First-principles data

At the HSEsol level, Pd2In3 [P-3m1, no. 164] shows a lattice parameter a of 4.517 Å and a c-axis lattice parameter of 5.483 Å. Measurements on Pd2In3 (P-3m1) find a = 4.535, c = 5.512 Å (D5_13). According to optB88-vdW, AlB2-type holmium diboride has a lattice parameter a of 3.279 Å and a c-axis lattice parameter of 3.841 Å. Experiment gives it a = 3.279, c = 3.811 Å (AlB2 type, high-pressure synthesis). At the RPBE level, ErPdSb [F-43m, no. 216] shows a volume of 24.2 A^3/atom. At the HSEsol level, PbVO2(SeO3)F [Pbca, no. 61] shows a formation energy of -1.77 eV per atom. According to r2SCAN meta-GGA, perovskite barium zirconium sulfide [Pnma, no. 62] has a cohesive energy (Ec) of 5.44 eV per atom. At the rev-vdW-DF2 level, BaIrO3 [Pm-3m] shows a formation energy of -1.68 eV per atom. At the r2SCAN meta-GGA level, pseudo-hollandite TlCr5Se8 shows a lattice parameter a of 18.954 Å, a lattice parameter b of 3.667 Å, a c-axis lattice parameter of 9.091 Å and a β of 105.28 deg. In the lab, it shows a = 18.699, b = 3.594, c = 8.942 Å (diffraction, on the paper's own axes). At the HSE06 hybrid DFT level, alpha-Mg3Bi2 [P-3m1] shows a volume of 27.8 A^3/atom. At the BEEF-vdW level, CaZn2P2 [P-3m1] shows a calculated minimum vertical gap between the valence and conduction bands of 1.05 eV. According to PBE0, cerium dialuminide [Fd-3m, no. 227] has a lattice parameter a of 8.070 Å. Experiment gives CeAl2 (Fd-3m) a = 8.04 Å (C15 (Cu2Mg type)). At the r2SCAN+D3 level, ilmenite sodium bismuthate shows a lattice parameter a of 5.569 Å and a c-axis lattice parameter of 15.700 Å. When it is measured, a = 5.567, c = 15.989 Å (neutron powder diffraction). According to r2SCAN meta-GGA, rocksalt europium selenide has a K0 of 48 GPa. When EuSe (Fm-3m) is measured, the bulk modulus is 52 GPa (high-pressure compression). According to revPBE, KTO [Pm-3m, no. 221] has a formation energy of -2.49 eV per atom. As measured, it has a formation enthalpy of -2.919 eV/atom (perovskite, powder, calorimetry). According to PBE0, CaPtO3 [Cmcm] has a formation energy of -1.65 eV per atom. According to vdW-DF3-opt2, melilite-type strontium magnesium disilicate has a lattice parameter a of 8.023 Å and a c-axis lattice parameter of 5.163 Å. When Sr2MgSi2O7 (P-421m) is measured, a = 8.011, c = 5.164 Å (293 K, diffraction). According to RPBE, gadolinium nitride [Fm-3m, no. 225] has a volume of 15.8 A^3/atom. As measured, GdN (Fm-3m) has a volume of 15.62 Å³/atom (diffraction). According to r2SCANh, boron carbide [Cm, no. 8] has a volume of 7.2 A^3/atom. At the HSE06+D3 level, gillespite I (BaFeSi4O10) (remark: D3 may have made this false) shows a Fe spin moment of 3.44 Bohr magnetons. According to LAK, trigonal antimony triiodide (at the r2SCAN+rVV10 geometry) has a calculated E_gap of 2.27 eV. Experimentally, it has a band gap of 2.2 eV. According to HSE06 hybrid DFT, KGaSnSe4 [I222, no. 23] (at the r2SCAN+rVV10 geometry) has a calculated E_gap of 2.61 eV. In experiments on KGaSnSe4 (γ, cubic, Pa-3), the band gap is 2.1 eV. According to vdW-DF-cx, Bi2Hg3S2Cl8 [C2/m, no. 12] has a formation energy of -0.83 eV per atom. According to r2SCAN0, BaCu2GeS4 [P3121, no. 152] (at the r2SCAN geometry) has a calculated minimum vertical gap between the valence and conduction bands of 3.33 eV. Experiment gives it a band gap of 2.47 eV (powder). According to revTPSS, Pb4V2O4(Se2O5)(SeO3)4 [Fdd2, no. 43] has a lattice parameter a of 12.265 Å, a lattice parameter b of 25.292 Å and a c-axis lattice parameter of 13.228 Å. Experiment gives it a = 12.215, b = 25.029 Å (single crystal, 296 K, single-crystal X-ray diffraction, on the paper's own axes). According to rVV10, EuZn2P2 [P-3m1, no. 164] has a net magnetization of 1.40 μ_B/atom. In the lab, EuZn2P2 (P-3m1) shows a saturation moment per atom of 1.36 μB (trigonal CaAl2Si2-type, single crystal, 2 K, SQUID magnetisation isotherm). According to vdW-DF-cx, hafnium germanate [I41/a, no. 88] has a formation energy of -2.73 eV per atom. At the LAK level, titanium(III) oxychloride [Pmmn, no. 59] shows a lattice parameter a of 3.455 Å, a lattice parameter b of 3.776 Å and a c-axis lattice parameter of 8.018 Å. Measurements on TiOCl (Pmmn) find a = 3.38 Å (single crystal, X-ray diffraction, on the paper's own axes). According to r2SCAN+D3, EuBiW2O9 [Pnma, no. 62] has a net magnetization of 0.46 μ_B/atom. At the BEEF-vdW level, LiZnP [F-43m] shows a formation energy of -0.57 eV per atom. At the vdW-DF-cx level, GdAlO3 perovskite [Pnma] shows an orientation-averaged shear modulus G of 116 GPa, an isotropic Young's modulus of 291 GPa, a ν (polycrystalline) of 0.252, a second-order elastic constant C11 of 292 GPa, a second-order elastic constant C12 of 120 GPa and a second-order elastic constant C13 of 123 GPa. Experimentally, it has a shear modulus of 120 GPa (perovskite, isotropic aggregate value). According to r2SCANh, half-Heusler LaPdBi has a calculated E_gap of 0.65 eV. When LaPdBi (F-43m) is measured, the band gap is 0.05 eV (polycrystal, thermal activation of resistivity above room temperature). According to vdW-DF2, C16 Zr2Ni [I4/mcm] has a K0 of 109 GPa. In the lab, it shows a bulk modulus of 119 GPa (CuAl2 type (C16), extrapolated to 0 K). According to r2SCANh, Ga4SnSe7 [Pc] has a formation energy of -0.71 eV per atom.